Computed values

crystal & space group & system & measured & method & remark & result \\
\hline
Ta$_3$SbO$_{10}$ & No. 6 & - & - & MACE-MPA-0 (machine-learned potential) & doubtful & cell volume per atom 14.2 Å³/atom \\
Ga$_3$NAs$_2$ & No. 156 & - & - & r2SCAN+D3(BJ) & - & N(E) within ~0.2 eV of E$_F$ 0.091 states/eV per atom \\
Sr$_2$SnTiO$_6$ & No. 123 & pressure: 12 GPa & - & DFT (PBEsol) & - & cell volume per atom 11.9 Å³/atom \\
LaPbAlNbO$_6$ & No. 129 & - & - & DFT (r2SCAN) & - & N(E) within ~0.4 eV of E$_F$ 0.248 states/eV per atom; ΔE relative to the F$\bar{4}$3m configuration -23.37 meV per atom \\
Mg$_2$ReB$_6$ & No. 191 & - & - & PET-OMat-S (machine-learned potential) & - & Hill shear modulus 138.7 GPa; Young's modulus (Voigt–Reuss–Hill average) 332.7 GPa; c$_{11}$ 497.9 GPa; c$_{12}$ 103.5 GPa; c$_{13}$ 38.37 GPa; c$_{33}$ 344.6 GPa \\
BaTaO$_3$ & No. 123 & pressure: 4 GPa & - & DFT (PBEsol) & - & N(E) within ~0.2 eV of E$_F$ 0.230 states/eV per atom \\
Ag2 Ce1 Ge2 & I4/mmm & using the CeNi$_{2}$Ge$_{2}$ cell parameters & - & LDA (VWN) & doubtful & N(E) within ~0.2 eV of E$_F$ 0.963 states/eV per atom \\
Al$_2$O$_3$ & No. 160 & biaxially strained by +0.75% in the (0001) plane & unstrained Al2O3 (R-3c): volume = 8.47 Å³/atom (diffraction) & DFT (PBEsol) & - & cell volume per atom 9.2 Å³/atom \\
Li$_3$SrGaTe$_4$ & No. 215 & - & - & GW (G0W0 from PBE) & - & calculated smallest valence-to-conduction band gap at the same k-point 2.045 eV \\
Mo$_4$AlCP$_2$ & No. 164 & - & - & DFT (PBE) & - & ρ$_{calc}$ 7.123 g/cm^3; mean nearest-neighbour (NN) spacing 2.348 Å; lattice parameter a 3.113 Å; cell parameter along the c axis 13.47 Å; average Al-site bond length (6 nearest neighbors) 2.822 Å \\
AuTeI & No. 14 & +3% biaxial strain parallel to (010), zero out-of-plane strain & - & PBE+D3(BJ) & - & energy difference ΔE with respect to the unstrained lattice 8.055 meV per atom; mean biaxial stress (tension positive) 1.279 GPa \\
MgZnO$_2$ & No. 166 & - & MgZnO2 (alloy, P63mc): band gap = 4.5 eV (film) & hybrid DFT (HSE06) & - & calculated smallest valence-to-conduction band gap at the same k-point 4.112 eV \\